Calculated properties

Calculations on LiNbO3-type SnZnO3 (+1% uniaxial strain along [11-20]) with PBE0@PBE yield a calculated lowest direct band-gap energy E_dir of 3.762 eV. In the lab, unstrained SnZnO3 (R3c) shows a band gap of 3.4 eV.

With DFT (PBEsol), we obtain for TiZrLaKO6 [No. 10] a calculated VBM–CBM gap of 2.1 eV.

Calculations on AsSbO4 [No. 52] with SevenNet-0 (machine-learned potential) (remark: without LO-TO splitting) yield an ω_max(Γ) of 790 cm-1.

With DFT (PBEsol), we obtain for Ti2ZrPb3O9 [No. 99] an atomic volume of 13 Å^3/atom.

Calculations on Al2BiLuO6 [No. 123] with DFT (r2SCAN) (remark: doubtful) yield a harmonic average of the effective mass of holes over crystal directions of 1.051 m_e.

With DFT-LDA, we obtain for NiCoFe [No. 107] a DOS at the Fermi level of 1.299 states/eV per atom, a mean magnitude of the group velocity on the Fermi surface of 2.405 10⁵ m/s, an electron spin polarization in an energy window around E_F of -69.95 % and a maximum local spin moment of 2.484 μB.

Calculations on a sheet of ZrTi2SnS8 (+4% biaxial strain in its plane) with MS2 yield an IP of 6.8 eV.

Calculations on anatase TiO2 [I41/amd] with GW (G0W0 from PBEsol) yield a calculated VBM–CBM gap of 3.7 eV. Experiment gives TiO2 (I41/amd) a band gap of 3.3 eV (anatase, powder, UV-vis diffuse reflectance).

Calculations on tetragonal RhTi (+1.2% biaxial strain in the (001) plane) with SevenNet-0 (machine-learned potential) yield a strain energy of 0.452 meV/atom and a mean in-plane stress σ_∥ (positive = tensile) of 0.387 GPa.

With WC, we obtain for rocksalt PbSe (remark: without LO-TO splitting) an ω_max(Γ) of 52 cm-1. As measured, it has a zone-centre TO phonon of 44 cm⁻¹ (300 K).

Calculations on NiCuSrAs2 [No. 119] with DFT-LDA yield a DOS at the Fermi level of 0.384 states/eV per atom.

With RPBE, we obtain for rocksalt GeSe [No. 225] an atomic volume of 23 Å^3/atom. In the lab, GeSe (Pnma) shows a volume of 22.91 Å³/atom (diffraction).